| Crystal | Symmetry | Case | Theory | Remark | Result | experimental value |
|---|---|---|---|---|---|---|
| tetragonal LaMnAlO4 | P4/nmm, tetragonal | - | r2SCAN+U | - | maximum local moment m_max 4.10 μ_B; volume magnetization μ_0M 0.00 T; E(lowest non-FM order) − E(FM) -131.2 meV per magnetic atom | - |
| orthorhombic GaSe | Pbca, orthorhombic | - | vdW-DF-cx | - | theoretical VBM–CBM gap 1.34 eV | GaSe (P-6m2): band gap = 2.0 eV (300 K) |
| Ra2Fe3O6(O2) | I-42m | - | HSE06 | - | theoretical direct band gap 3.07 eV; density ρ 4.96 g cm⁻³; energy above the lowest-energy combination of other phases -1 meV/atom | - |
| triclinic NbSeO4 | P-1, triclinic | - | r2SCAN+rVV10 | - | maximum local moment m_max 0.37 μ_B; volume magnetization μ_0M 0.00 T; E(lowest non-FM order) − E(FM) -42 meV per magnetic atom | - |
| CsNa3TiSe4 | P-43m | - | HSEsol | - | enthalpy of formation -1.29 eV per atom | - |
| cubic Ti4Mn3Ga | Im-3m, cubic | - | PBEsol | - | enthalpy of formation -0.28 eV per atom | - |
| hexagonal C3Sb4 | P6/m, hexagonal | - | r2SCAN+rVV10 | - | enthalpy of formation 0.69 eV per atom | - |
| trigonal MgNi2Bi | P3, trigonal | - | r2SCAN+rVV10 | the magnetic order is undecided | net spin moment 0.17 μ_B/atom | - |
| tetragonal WTc2O7 | I-4m2, tetragonal | j: 0.9, double counting: following, bands: r2scan, kelvin: 600 | r2SCAN+DMFT at 600 K with J = 0.9 eV | - | spectral weight on magnetic ions normalised to the total at the poorer edge of the DMFT energy gap, assigned 0 if there is no gap or a broad band sets it 0.00 % | - |
| orthorhombic In2GeSe2 | Pnma, orthorhombic | - | r2SCAN+rVV10 | - | theoretical VBM–CBM gap 1.54 eV | - |
| trigonal GeSb4Te6S | P-3m1, trigonal | - | rev-vdW-DF2 | - | net spin moment 0.00 μ_B/atom | - |
| Bi2Sb2S3 | R-3m | (10-11) surface | r2SCAN+rVV10 | perhaps lowered by a distortion | surface energy σ 0.48 J/m2 | - |
| tetragonal SrGe2O5 | P43, tetragonal | - | r2SCAN+U | - | net spin moment 0.00 μ_B/atom | - |
| hexagonal PdB3 | P63/mmc, hexagonal | - | r²SCAN | - | net spin moment 0.00 μ_B/atom | - |
| orthorhombic CrNi2Ir | Pmma, orthorhombic | - | r²SCAN | - | density ρ 12.46 g cm⁻³; energy above the lowest-energy combination of other phases 71 meV/atom; cohesive energy per atom 5.03 eV per atom; total DOS at the Fermi energy 1.03 per eV per atom | - |
| I-Cu2WS4 | I-42m, tetragonal | - | r2SCAN+D4 | - | modulus of rigidity (G) 20 GPa; Young's modulus 50 GPa | - |
| Al2IrO5 | Pnna | - | r²SCAN | - | net spin moment 0.00 μ_B/atom | - |
| monoclinic InTaO | Cm, monoclinic | - | r²SCAN | - | net spin moment 0.00 μ_B/atom | - |
| SrGa2Sn3 | P42/mmc | - | r²SCAN | - | density ρ 5.35 g cm⁻³; energy above the lowest-energy combination of other phases 124 meV/atom; cohesive energy per atom 3.10 eV per atom; total DOS at the Fermi energy 0.27 per eV per atom | - |
| LaTh3Co2C4H2 | C2 | - | r²SCAN | the magnetic order is undecided | net spin moment 0.08 μ_B/atom | - |
| tetragonal Al2GeS(110) slab | I-42d, tetragonal | - | r2SCAN+rVV10 | - | surface energy σ 0.89 J/m2 | - |
| monoclinic Zn2MoSiN4 | Pc, monoclinic | - | r²SCAN | - | average volume per atom 10.4 A^3/atom | - |
| orthorhombic Mn2W2O9 | Pmmn, orthorhombic | - | r²SCAN | - | net spin moment 0.00 μ_B/atom | - |
| rhombohedral YTi15O24 | R-3, rhombohedral | - | r2SCAN+U | - | density ρ 4.39 g cm⁻³; energy above the lowest-energy combination of other phases 19 meV/atom | - |
| trigonal SrSn2Sb2As4 | P3m1, trigonal | - | r²SCAN | - | modulus of rigidity (G) 31 GPa; Young's modulus 75 GPa | - |
| trigonal Zr2Nb3Fe7 | P-3m1, trigonal | - | r²SCAN | the magnetic order is undecided | net spin moment 0.23 μ_B/atom | - |
| orthorhombic HgTeO2F2 | Cmcm, orthorhombic | - | r²SCAN | - | modulus of rigidity (G) 10 GPa; Young's modulus 26 GPa | - |
| orthorhombic Fe6GaAl5 | Cmmm, orthorhombic | - | r²SCAN | - | density ρ 5.84 g cm⁻³; energy above the lowest-energy combination of other phases -4 meV/atom; cohesive energy per atom 4.30 eV per atom; total DOS at the Fermi energy 0.22 per eV per atom | - |
| orthorhombic RbBaNbO4 | Pnma, orthorhombic | - | G0W0 with the Bethe-Salpeter equation (from r2SCAN) | - | theoretical E_g^opt (G0W0+BSE) 5.70 eV; lowest G₀W₀-BSE excitation energy at Q = 0 5.70 eV; theoretical binding energy of the exciton associated with the optical gap 0.92 eV | - |
| monoclinic ScVO4 | P21, monoclinic | - | r²SCAN | - | net spin moment 0.00 μ_B/atom | - |
| tetragonal W9Si | P42/mmc, tetragonal | - | r²SCAN | - | density ρ 17.79 g cm⁻³; energy above the lowest-energy combination of other phases 146 meV/atom; cohesive energy per atom 7.54 eV per atom; total DOS at the Fermi energy 0.59 per eV per atom | - |
| triclinic perovskite BiNiO3 | - | - | r2SCAN+U | - | net spin moment 0.00 μ_B/atom | - |